DFT results

- PbBi6Te10 [R-3m], (0001) biaxial strain, ε = -1.5%: GFN1-xTB (tight binding) atomic volume 30.2 Å^3/atom; vs observed: unstrained PbBi6Te10 (R-3m): volume 33.75 Å³/atom (diffraction)
- rock-salt HfC [Fm-3m]: r²SCAN atomic volume 12.5 Å^3/atom